Computed values

B6NP5 (space group Pmm2) by GFN1-xTB (tight binding) (remark: without LO-TO splitting) => highest zone-center phonon frequency 859 cm-1
Co3Ni3Cu (space group Cm) by EAM (force field) (remark: without LO-TO splitting) => highest zone-center phonon frequency 307 cm-1
CsNaCd2P2 (space group P4mm) by GGA-PBEsol (remark: without LO-TO splitting) => highest zone-center phonon frequency 261 cm-1
Pb2BiNbO6 (space group C2/m) by MACE-MPA-0 (machine-learned potential) (remark: without LO-TO splitting) => highest zone-center phonon frequency 676 cm-1
CsMnNiCl6 (space group P312) by MACE-MPA-0 (machine-learned potential) (remark: without LO-TO splitting) => highest zone-center phonon frequency 267 cm-1
Mg6TiO8 (space group Fm-3m), uniaxial strain ∥ [001]: +2%, transverse dimensions constant by HSE (remark: without LO-TO splitting) => highest zone-center phonon frequency 679 cm-1
MgW2O6 (space group P-31m) by PET-OMAD-S (machine-learned potential) (remark: without LO-TO splitting) => highest zone-center phonon frequency 683 cm-1
Au2Cu3NiIn2 (space group Amm2) by GGA-PBEsol (remark: without LO-TO splitting) => highest zone-center phonon frequency 204 cm-1
C2H2Cl4 (space group P21/c), at 0.5 GPa by SevenNet-l3i5+D3(BJ) (machine-learned potential) (remark: without LO-TO splitting) => highest zone-center phonon frequency 3124 cm-1
Sc2Fe2Zn (space group Immm) by PET-OMat-S (machine-learned potential) (remark: without LO-TO splitting) => highest zone-center phonon frequency 261 cm-1
Ga4AlInN6 (space group Cmmm), -1.6% axial strain in the [001] direction by PET-OMat-S (machine-learned potential) (remark: without LO-TO splitting) => highest zone-center phonon frequency 706 cm-1
Mg2GeO4 (space group Cmc21) by SevenNet-0 (machine-learned potential) (remark: without LO-TO splitting) => highest zone-center phonon frequency 733 cm-1; vs observed: Mg2GeO4 (Fd-3m): highest zone-centre phonon = 777 cm⁻¹ (powder, Raman)
KAcFeH6 (space group P3m1) by GGA-PBEsol (remark: without LO-TO splitting) => highest zone-center phonon frequency 1674 cm-1
Mo3SSe5 (space group Cm) by MACE-MPA-0+D3(BJ) (machine-learned potential) (remark: without LO-TO splitting) => highest zone-center phonon frequency 393 cm-1
ZrRhAl (space group P-62m) by r²SCAN (remark: without LO-TO splitting) => highest zone-center phonon frequency 333 cm-1
BeSiP2 (space group Amm2) by PET-OMat-S (machine-learned potential) (remark: without LO-TO splitting) => highest zone-center phonon frequency 632 cm-1